DFT results

At the GFN1-xTB (tight binding) level, PbTe2 (I4/mcm) shows a lowest zone-center optical phonon frequency (negative if imaginary) of -54.53 cm-1.
According to optPBE-vdW, Cs2Pb2Se4Sr (C2/m, #12) (-1.5% isotropic strain within the (001) plane) has an atomic volume of 37.0 Å^3/atom.
According to LDA, Ni2PdPtV2 (Pmm2, #25) ((100)-plane biaxial strain: -1.5%, cell clamped out of plane) has a D(E) averaged from about 0.2 eV below to about 0.2 eV above EF of 0.834 states/eV per atom.
At the r2SCAN level, CdMgTe4Zn2 (Amm2, #38) shows a static relative permittivity of 9.8.
According to WC, B2CdO6Sr2 (C2/m, #12) has a calculated energy band gap of 3.13 eV.
At the HSE06 level, Lu4SnC2Sb (P-6m2) shows a D(E) averaged from about 0.2 eV below to about 0.2 eV above EF of 0.218 states/eV per atom.
According to MACE-MPA-0 (machine-learned potential), AuGaSrZn (R3m, #160) has a heat of formation of -0.47 eV/atom.
At the PET-OMAD-S (machine-learned potential) level, CaGa3Rh (I4mm, #107) (remark: without LO-TO splitting) shows a highest optical phonon frequency at Γ of 252 cm-1.
At the PET-OMAD-S (machine-learned potential) level, BeSb2Sn (I-42d, #122) shows a bulk modulus of 50 GPa.
According to MACE-MPA-0 (machine-learned potential), CdPbS2 (P4/mmm, #123) has an ω_max(Γ) of the simulation cell of 173.4 cm-1 and a ΔE_mix vs. Fm-3m PbS and Fm-3m CdS of 63.90 meV/atom.
At the HSE06 level, ordered In0.5Ga0.5As (Pmn21, #31) shows a calculated Eg^dir of 0.654 eV. When In0.5Ga0.5As (alloy, F-43m) is measured, the band gap is 0.72 eV (polycrystal, 300 K, direct, n = 5e16 to 2.5e18 cm-3, photoconductivity).
At the PBEsol level, SrAu2AgGe (Imm2) shows an atomic volume of 21.5 Å^3/atom.
According to MACE-MPA-0 (machine-learned potential), AgCdZr6 (Pm-3, #200) has a vL (polycrystal) of 4.423 km s⁻¹, a transverse acoustic velocity vT in polycrystalline form of 2.232 km s⁻¹ and a θD from the mean sound velocity of 268.9 K.
According to MN15, AsIn4PSb2 (Cm, #8) (remark: doubtful: it includes the strain energy of another functional's geometry) has a ΔE_mix vs. Cm In2AsSb and Cm In2PSb of -0.786 meV/atom.
At the WC level, Al2GaP3 (Immm, #71) shows a D(E) averaged from about 0.2 eV below to about 0.2 eV above EF of 0.434 states/eV per atom.
At the PBEsol+D3(BJ) level, GaBNAs (P-6m2) (remark: doubtful: it relaxed to a cell whose proportions differ from the given one's by over 8%) shows a heat of formation of 0.22 eV/atom.
At the LDA level, Cl6CsPbTl (P312, #149) (+1% isotropic strain within the (11-20) plane) (remark: doubtful: it relaxed to a cell whose proportions differ from the given one's by over 8%) shows an atomic volume of 33.8 Å^3/atom.
At the mBEEF level, Ag2AsO8PSr2 (Amm2, #38) shows a heat of formation of -2.18 eV/atom.
According to r2SCAN, CdHgSe4Zn2 (P3m1, #156) (remark: without LO-TO splitting) has a highest optical phonon frequency at Γ of 226 cm-1.
According to rVV10, O6SiSn2Zr (R3, #146) (remark: without LO-TO splitting) has a highest optical phonon frequency at Γ of 658 cm-1.
According to PBEsol, SrAgSi (I-4m2) has a second-order elastic constant C33 of 100.9 GPa, a second-order elastic constant C44 of 21.95 GPa, an unscreened plasma energy averaged over polarisation directions of 2.972 eV, a free-carrier plasma energy in the ab plane of 2.671 eV, a free-carrier plasma energy in the c direction of 3.498 eV and a ⟨ρλ⟩ (orientational average) of 22.71 10⁻¹⁶ Ω m².
At the r2SCAN level, SrCa4S5 (C2/m) shows a unit-cell parameter a of 13.53 Å, a b lattice parameter of 4.077 Å, a cell length c of 9.996 Å, a density of 2.826 g cm⁻³, a mean nearest-neighbour distance of 2.845 Å and an angle between the a and c axes of the conventional cell of 119.5 °.
At the r2SCAN+rVV10+SOC level, Cu2Te3Zr (C2/m, #12) (8 GPa) shows a D(E) averaged from about 0.4 eV below to about 0.4 eV above EF of 0.136 states/eV per atom.
According to r2SCAN, Cr2GaInO6 (Pm, #6) (in the unit cell of Mo2InGaO6) (remark: doubtful: the cells may differ in a second way, such as a distortion that only some of them made, so their differences needn't come from the stated change; without LO-TO splitting) has a highest optical phonon frequency at Γ of 696 cm-1.
At the PBEsol level, Al6NbTi (C2/m, #12) shows a D(E) averaged from about 0.2 eV below to about 0.2 eV above EF of 0.332 states/eV per atom, an arithmetic mean of the Voigt and Reuss shear moduli of 100.9 GPa, an E_Hill of 237.4 GPa, a Poisson's ratio from the Hill-averaged bulk and shear moduli of 0.176, a vL (polycrystal) of 7.991 km s⁻¹ and a transverse acoustic velocity vT in polycrystalline form of 5.008 km s⁻¹.
At the LDA level, body-centered cubic vanadium metal shows an ω_max(Γ) of the simulation cell of 272.2 cm-1, a Poisson's ratio from the Hill-averaged bulk and shear moduli of 0.438, a vL (polycrystal) of 6.037 km s⁻¹, a transverse acoustic velocity vT in polycrystalline form of 2.009 km s⁻¹ and a θD from the mean sound velocity of 293.0 K. When it is measured, the Poisson's ratio is 0.35 (bcc, commercial purity), the longitudinal speed of sound is 6 km/s (polycrystal, 293 K), the transverse speed of sound is 2774 m/s (293 K) and the Debye temperature is 399 K (calorimetric, limit T to 0 K).
According to HSE06+D3(BJ), HS2Sb (C2/m, #12) (+2.4% isotropic strain within the (010) plane) has a lowest zone-center optical phonon frequency (negative if imaginary) of -43.61 cm-1.
At the DD-RSH-CAM level, alpha-PbO2-type silicon(IV) oxide shows a calculated Eg^dir of 9.933 eV. Measurements on SiO2 (P42/mnm) find an optical gap of 8.75 eV (single crystal, 290 K, optical absorption threshold).
According to PBEsol, kesterite Cu2ZnGeS4 (I-4) (+1.5% biaxial strain in the (110) plane) has an energy difference ΔE with respect to the unstrained lattice of 3.966 meV/atom and an average in-plane normal stress (+ tensile, − compressive) of 2.303 GPa.
At the r2SCAN level, Cu2SnY (I4/mmm, #139) (in the unit cell of YRh2Sn) shows a mean nearest-neighbour distance of 2.868 Å and a mean bond length between the Cu site and its 14 nearest neighbours of 3.056 Å.
According to PET-MAD-S 1.6+D3(BJ) (machine-learned potential), Al2SeTe3Zn (P1, #1) (remark: without LO-TO splitting) has a highest optical phonon frequency at Γ of 350 cm-1.
At the PET-MAD-S 1.6 (machine-learned potential) level, InB2P2Sb (P3m1) shows a bulk modulus of 91 GPa.